| Crystal | Symmetry | System | Theory | Remark | Result | experiment |
|---|---|---|---|---|---|---|
| tetragonal P42/nmc Hf$_{0.5}$Zr$_{0.5}$O$_{2}$ with Sm substituting 12.5% of the cation sites and charge-compensating vacancies on 3.12% of the O sites | - | stress-free, Hf$_{14}$Zr$_{14}$Sm$_{4}$O$_{62}$ SQS supercell, one configuration | r²SCAN+rVV10 | the tetragonal cell is distorted, and is tetragonal only on average; nearer to cubic than to tetragonal | average effective coordination number of Sm 7.5; mean Sm bond length 2.368 angstrom; average effective coordination number of Hf 6.6; mean Hf bond length 2.132 angstrom; average effective coordination number of Zr 6.9; mean Zr bond length 2.166 angstrom | - |
| Si-I | - | $\mathrm{Zn_{Si}}$, q = -2, defect density 1×10²⁰ cm⁻³, without phonon-carrier scattering | r²SCAN + T-matrix and Boltzmann transport | this method missed its lab check on dopants that give free carriers | mode-averaged phonon scattering rate at 1 THz due solely to defect-induced mass disorder 0.050 ns⁻¹; mode-averaged phonon scattering rate at 1.5 THz due solely to defect-induced mass disorder 0.29 ns⁻¹; mode-averaged phonon scattering rate at 2 THz due solely to defect-induced mass disorder 1.2 ns⁻¹; mode-averaged phonon scattering rate at 3 THz due solely to defect-induced mass disorder 20 ns⁻¹; mode-averaged phonon scattering rate at 4 THz due solely to defect-induced mass disorder 67 ns⁻¹; mode-averaged phonon scattering rate at 6 THz due solely to defect-induced mass disorder 33 ns⁻¹ | - |
| Si in place of one Ti atom 4.2 Å below the Al-terminated γ-TiAl(110) surface | - | indices of the four-atom cell | r²SCAN+rVV10 on rescaled rev-vdW-DF2 geometries | the same calculation in rev-vdW-DF2 missed its lab check on pure metals; the slab may have a lower magnetic state | E$_{f}$(Si_Ti) with respect to solid Si and Ti 0.10 eV | - |
| CuAu-type In$_{0.5}$Ga$_{0.5}$As | - | nearest-neighbor $\mathrm{V_{In}}$–$\mathrm{H_{i}}$ pair, alloy with ordered site occupancies, energetically preferred defect structure taken separately for each charge | HSE06 | not checked against measurements | (0/-1) acceptor level above the valence band 0.06 eV; rate of change with pressure of E$_{T}$ − E$_{V}$ for the (0/-1) level 26 meV/GPa; d(E$_{C}$ − E$_{T}$)/dp, 0/-1 level 77 meV/GPa | - |
| adsorbed OCHNCHCO on Cu(111) | - | - | r²SCAN+rVV10//rev-vdW-DF2 | the same calculation in rev-vdW-DF2 missed its lab check | E$_{f}$ (vs. H$_{2}$O(g), CH$_{4}$(g), NH$_{3}$(g), H$_{2}$(g)) 6.05 eV | - |
| amorphous InGaZnO_x (In/Ga/Zn molar ratio 4/2/3) | - | O atom (bonded to 1 In and 3 Zn at 1.92 to 2.16 Å), pristine, quenched model 6 | r²SCAN | such values missed their lab check; a learned potential made the glass; the sign means little, as η is near 1 | C_Q (e²qQ/h) of ¹⁷O -1.84 MHz; asymmetry η$_{Q}$ of the quadrupole coupling tensor 0.96 | - |
| (101) surface of α-cristobalite SiO$_{2}$ with a single-silanol density of 4.9 nm⁻² | - | B atom (in BClH2N; bonded to N and Cl, and to O of the surface) of the adsorbed product of the step O-BCl2* + NH3 → O-BCl(NH2)* + HCl (earlier: BCl3 binds at O-H and loses Cl as HCl), at a coverage of 0.61/nm² | r²SCAN on r²SCAN+rVV10 geometries | the product may have lower forms | ground-state QTAIM charge of B 2.25 e; atoms-in-molecules (AIM) charge on B with the core vacancy present and its charge counted 1.53 e; number of electrons gained by the adsorbate on core-hole formation from Bader analysis, which overestimates the charge transfer 0.44 | - |
| gaseous InH(OMe)⁺ | - | singlet, cation of: hydrido(methoxo)indium | ωB97X-D3(BJ) | - | E$_{ZPE}$ 1.317 eV; lowest harmonic frequency 73 cm⁻¹; highest harmonic frequency ω$_{max}$ 3183 cm⁻¹ | - |
| non-crystalline Si$_{3}$N$_{4}$ with 4.3 surface NH$_{2}$ and 4.3 surface NH per square nanometer | - | Si2H6 adsorbed, cell footprint 1.16 nm² | transition-state theory on r²SCAN+rVV10 | not checked against measurements; one patch of a glass that a learned potential made; the slab has a lower form | Arrhenius E$_{des}$ for intact molecular desorption at 250 °C 0.38 eV; log10 of the pre-exponential factor for molecular desorption in s⁻¹ at 250 °C 15.9; 150 °C rate constant for desorption as the intact molecule, as log10(k/s⁻¹) 11.4; 250 °C rate constant for desorption as the intact molecule, as log10(k/s⁻¹) 12.3; 350 °C rate constant for desorption as the intact molecule, as log10(k/s⁻¹) 12.8 | - |
| gas-phase reaction YCp2(hmds) → YCp2 + hmds | - | hmds: bis(trimethylsilyl)amido | a collision-limit estimate on ωB97M(2)//PBE0-D3(BJ) | not checked against measurements | log10 of the upper limit to the high-pressure-limit rate constant (s⁻¹) at 200 °C -30.4; log10 of the upper limit to the high-pressure-limit rate constant (s⁻¹) at 300 °C -21.3; log10 of the upper limit to the high-pressure-limit rate constant (s⁻¹) at 400 °C -14.9 | - |
| hydroxylated wurtzite ZnO(10$\bar{1}$0) with 3.0 terminal OH, 3.0 bridging OH and 3.0 H$_{2}$O per nm², with H$_{2}$O$_{2}$ adsorbed | - | molecular adsorbate, areal density 0.75 nm⁻² | ωB97M-V//r²SCAN+rVV10 | not checked against measurements | binding energy to the surface (negative if bound) -0.76 eV | - |
| the aqueous cleavage of the Si-N bond of Si(NHSiH3)2F-NHSiH3 (a cluster model of silicon nitride) by water (helped by NH4⁺) | - | 3 further explicit waters, etchant at 1 mol/L, associative path | ωB97M-V/SMD//B3LYP-D4 | this method missed its lab check | electronic energy of the pre-reaction complex with respect to the separated reactants -31.7 kJ/mol; E$_{el}$(TS1, Si-O formation) − E$_{el}$(separated reactants) -14.0 kJ/mol; electronic energy of INT1 (adduct) relative to the isolated reactants -28.7 kJ/mol; TS2 electronic energy (H transfer, vs. free reactants) 9.8 kJ/mol; electronic energy of the second reaction intermediate (adduct) measured from the reactants at infinite separation -7.2 kJ/mol; electronic energy of INT3 (adduct) relative to the separated reactants -1.8 kJ/mol | - |
| bare InP film surface, (110) orientation | - | reaction HfCl4 → HfCl3* + Cl* (dissociative adsorption), cell cross-section 1.47 nm² parallel to the surface | RPBE//r²SCAN+rVV10 | r2SCAN+rVV10 missed its lab check on barriers | activation barrier relative to the adsorbed state 0.41 eV; apparent barrier referenced to separated reactants 0.35 eV; activation energy of the reverse reaction 0.05 eV | - |
| surface reaction MoN(PF$_{3}$)(ads) → Mo(PF$_{3}$)(ads) + N(ads) on the Mo/N termination of β-Mo$_{2}$N(001) | - | - | harmonic transition-state theory on rev-vdW-DF2 | this method missed its lab check on barriers | base-10 logarithm of the forward reaction rate constant in s⁻¹ at 200 °C 4.3; base-10 logarithm of the forward reaction rate constant in s⁻¹ at 300 °C 5.8; base-10 logarithm of the forward reaction rate constant in s⁻¹ at 400 °C 6.8; log10(k$_{rev}$/s⁻¹) at 300 °C, per site at unit coverages 7.8 | - |
| InGaZnO4 (R3m) with Zr on 6.25% of the Zn sites (7.7×10²⁰ cm⁻³) | - | crystal with Ga and Zn in separate layers, periodic array of neutral dopants, at the undoped r2SCAN lattice, no spin-orbit coupling | LAK on r²SCAN geometries | not checked against measurements | number of free electrons per dopant atom 2 | - |
| hydrogenated amorphous SiCN with 39 atomic percent hydrogen (simulated as Si$_{36}$N$_{22}$C$_{28}$H$_{54}$) | - | one Xe atom, closest guest–host pair Xe···H at 2.59 Å, in one cell's bottleneck centred 0.98 Å from the nearest atom of the glass without the guest | transition-state theory on r²SCAN+rVV10 | not checked against measurements; the glass is a bond-switching model; uncertain by an order of magnitude or more; a real film may be far more permeable | base-10 logarithm of the gas permeability of that cell in mol/(m·s·Pa) at 25 °C in the dilute limit -38.9; base-10 logarithm of the gas permeability of that cell in mol/(m·s·Pa) at 200 °C in the dilute limit -29.9; base-10 logarithm of the gas permeability of that cell in mol/(m·s·Pa) at 400 °C in the dilute limit -25.3 | - |
| single WSe$_{2}$ sheet on a polar monolayer In$_{2}$S$_{3}$ substrate of the α-In$_{2}$Se$_{3}$ structure type | - | 2×2 on √3×√3 cells, rotated by 30°, the polar layer strained to fit, as the polar layer's dipole switches from away from WSe2 to toward it | r²SCAN+rVV10 | not checked against measurements; rough, as the gap is nearly or fully closed | change in areal energy density 0.83 meV/Å^2; shift in CB offset, WSe$_{2}$ edge minus polar-layer edge -1.392 eV; Δ[⟨φ⟩(WSe$_{2}$ atoms) − ⟨φ⟩(polar-layer atoms)] 1.434 V | - |
| amorphous InGaZnO_x (In/Ga/Zn molar ratio 2/1/1) | - | O atom (bonded to 2 In and 2 Zn; 2.76 Å from the defect) at interstitial H (charge -1; as a hydroxyl; nearest metals In at 2.6 Å, Zn at 2.6 Å, In at 2.6 Å, In at 2.6 Å and Zn at 2.7 Å) | LAK on r²SCAN geometries | such values missed their lab check; a learned potential made the glass; it may ionize in a larger cell; metals trap two of the electrons, and in HSE06 such forms are almost never as stable as charge +1; the sign means little, as η is near 1 | C_Q (e²qQ/h) of ¹⁷O 1.85 MHz | - |
| the gas-phase dissociative ionization e⁻ + NbF2 → NbF + F⁺ + 2 e⁻ | - | - | B2GP-PLYP-D3(BJ)//ωB97X-D3(BJ) | not checked against measurements | thermodynamic threshold energy at 0 K 24.07 eV | - |
| CuAl | C2/m | (001) surface plane, outer planes as cut: AlCu/Al/Cu/Cu at depths of 0.0/0.1/1.3/1.4 Å, axes: 12.1 × 4.1 × 6.9 Å | r²SCAN+rVV10//rev-vdW-DF2 | not checked against measurements | workfunction 4.0 eV | - |
| the gas-phase ion-pair formation e⁻ + TiCl2(NMe2) → TiCl(NMe2)⁺ + Cl⁻ + e⁻ | - | - | r²SCAN-D4//ωB97X-D3(BJ) | not checked against measurements | thermodynamic threshold energy at 0 K 8.08 eV | - |
| Mo | Im$\bar{3}$m | vacancy-mediated migration of Na, substitutional on the Mo site, paired with V_Mo | r²SCAN | not checked against measurements | migration barrier in all three dimensions 1.39 eV; peak energy of the highest impurity–vacancy exchange step, measured from the most strongly bound impurity–vacancy pair 0.31 eV; impurity–vacancy binding energy (positive if attractive) 0.34 eV | - |
| F on O's site in a stack of amorphous HfO2 and amorphous SiO2 between TiN(001) electrodes with 1.7 more O per nm² | - | 2.1 Å from the outer electrode plane, interface 1 (a-HfO$_{2}$), nearest neighbours 2 Hf + 1 Ti, 8.6×10¹³ per cm² | r²SCAN | one site in one model; only its sign was checked against measurements | shift in electron barrier height (positive if the EWF increases) -0.17 eV | - |
| freestanding HfO$_{2}$ membrane with (101) faces and 8 cation layers, derived from the polar oIII polymorph (Pca2_1) | - | bulk P along [001], H$_{2}$O surface density of 4 per 36 Å² on each of the two faces | LDA on r²SCAN+rVV10 geometries | not checked against measurements; it may have no barrier to the lower form; some molecules are loosely bound and turn easily; sensitive to the arrangement of H; only metastable | ΔE$_{vac}$ (P+ surface minus P− surface) -2.03 eV | - |
| amorphous InGaZnO_x (In/Ga/Zn molar ratio 1/2/1) | - | Ga atom (neighbours O at 1.83, 1.83, 1.88 and 1.89 Å; nearest metal In at 2.99 Å; 4.7 Å from the defect) at an O vacancy (charge +1; the missing O was bonded to 1 In and 2 Ga; nearest metals Ga at 1.7 Å, In at 2.7 Å, Ga at 2.9 Å, Ga at 3.0 Å and Zn at 3.1 Å) | HSE06 on r²SCAN geometries | not checked against measurements; a learned potential made the glass; this method's Ga and In couplings were 30 to 70% too small in two measured radicals; the isotropic part lacks core polarization; this form is never the stable one in HSE06 | a$_{iso}$ for ⁶⁹Ga 53.0 MHz; principal value of A(⁶⁹Ga) with the smallest magnitude 50.6 MHz; gallium-69 principal hyperfine parameter A of intermediate magnitude 50.8 MHz; gallium-69 principal hyperfine parameter A of largest magnitude 57.6 MHz | - |
| monoclinic As$_{2}$Se$_{3}$ | P2$_{1}$/c | $\mathrm{B_{As}}$, Wyckoff position 4e, coordinated by 3 Se at 2.42 Å on average | DD-RSH-CAM | a further charge may be stable; a charge may not be stable; a lower state may be missing | lowest stable charge state q -2 e | - |
| bare (111)-oriented iridium surface | - | O atom (bonded to C; O-C 1.14 Å; one of 3 alike) of intact adsorbed Mo(CO)6, at a coverage of 0.98/nm² | r²SCAN on r²SCAN+rVV10 geometries | at best metastable, as a reacted form is lower; a charge-transfer final state, so the main line may lie higher | atoms-in-molecules (AIM) charge on O with the core vacancy present and its charge counted -0.71 e; number of electrons gained by the adsorbate on core-hole formation from Bader analysis, which overestimates the charge transfer 0.83 | - |
| the reaction CoH(PF3)4* → CoH(PF3)3* + PF3* on Al/Co-terminated CoAl(110) | - | - | harmonic transition-state theory on RPBE//rev-vdW-DF2 | only an estimate, as no saddle converged; a reactant or product has no intact minimum; further bonds break past the saddle; the reactant is unbound in this method, so this means little | base-10 logarithm of the forward reaction rate constant in s⁻¹ at 200 °C -8.4; base-10 logarithm of the forward reaction rate constant in s⁻¹ at 300 °C -4.7; base-10 logarithm of the forward reaction rate constant in s⁻¹ at 400 °C -2.1 | - |
| zinc-blende GaP | F$\bar{4}$3m | $\mathrm{V_{P}}$, minimum-energy configuration at every charge state | HSE06 | not checked against measurements | (+1/-1) transition level above the valence band 1.17 eV; rate of change with pressure of E$_{T}$ − E$_{V}$ for the (+1/-1) level -46 meV/GPa; d(E$_{C}$ − E$_{T}$)/dp, +1/-1 level 26 meV/GPa | - |
| (001)-(2×1) surface of Si with a Ge surface layer one atom thick, clean away from the reaction site | - | reaction BH* → B* + H* (decomposition of an adsorbed fragment; the group's H moves to a surface Ge atom that is three or more bonds from its site) bridging neighbouring atoms of two dimers in one row (Ge and Ge), cell cross-section 2.36 nm² parallel to the surface | r²SCAN+rVV10 | a state with two lone dangling bonds may have a lower, spin-polarized form; its electronic state is in doubt; the reference surface relaxed to a lower form; the surface rearranged as it relaxed | product-state bond length of the newly formed H–Ge bond 1.53 angstrom | - |
| interstitial H in amorphous In-Sn-Zn oxide (In:Sn:Zn = 3:1:2) | - | charge -1, as a hydroxyl whose O is bonded to Zn at 1.96 Å, In at 2.23 Å, Sn at 2.41 Å, with the next O 1.82 Å from H | r²SCAN | a learned potential made the glass; this method's wavenumbers just missed their lab check | harmonic vibrational frequency of the O-H stretch 3322 cm⁻¹; interatomic distance of the O–H bond 0.985 angstrom; Bader net charge on hydrogen 0.61 e | - |
| thiospinel CuZr$_{2}$S$_{4}$ | - | - | r²SCAN | - | lattice parameter along the a axis 10.404 angstrom | a = 10.378 Å |